DFT results

orthorhombic Ag1 Br1 Cl3 Cs2 Li1 [Pmm2, #25] / r2SCAN meta-GGA / volume 31.6 Å³/atom
monoclinic Hf1 O2 Sc6 Zr1 [Cm, #8] / HSE06 hybrid DFT / volume 19.2 Å³/atom
monoclinic Au1 In4 Ir1 Sr2 [Pm, #6] / PET-OMat-S (machine-learned potential) / volume 25.6 Å³/atom
KHfTe2 [R3m] / PET-OMat-S (machine-learned potential) / volume 31.6 Å³/atom
monoclinic B4 Co3 Ni1 [Cm, #8] / r2SCAN meta-GGA / volume 7.7 Å³/atom
B2 CaCd [Pm-3m] / HSE06 hybrid DFT / volume 28.8 Å³/atom
BaAcO2I [I4mm] / optPBE-vdW / volume 27.7 Å³/atom
monoclinic Al5 S6 [C2/m, #12] / PET-MAD-S 1.6 (machine-learned potential) / volume 17.4 Å³/atom
tetragonal In1 Mn1 [P4/mmm, #123] / SevenNet-0 (machine-learned potential) / volume 17.9 Å³/atom
cubic Bi4 Co1 Ni3 Zr4 [P-43m, #215] / HSE06 hybrid DFT / volume 19.8 Å³/atom
trigonal germanium telluride [P3m1, #156] / r2SCAN+rVV10 / volume 30.9 Å³/atom; vs expt.: GeTe (Fm-3m): volume 27.27 Å³/atom (diffraction)
Fe2CoNi4 [I4/mmm] / MEAM (force field) / volume 11.2 Å³/atom
orthorhombic As2 Ni1 Pd1 Y2 [Pmc21, #26] / r2SCAN meta-GGA / volume 19.1 Å³/atom
cubic Bi1 In2 Sb1 Zr12 [Fm-3, #202] / PET-OMAD-S (machine-learned potential) / volume 21.7 Å³/atom
BaZn2Bi2 [I4/mmm] / DFT (PBEsol) / volume 27.4 Å³/atom
orthorhombic Fe4 H4 Ti3 Zr1 [Fmm2, #42] / SOGGA11 / volume 10.3 Å³/atom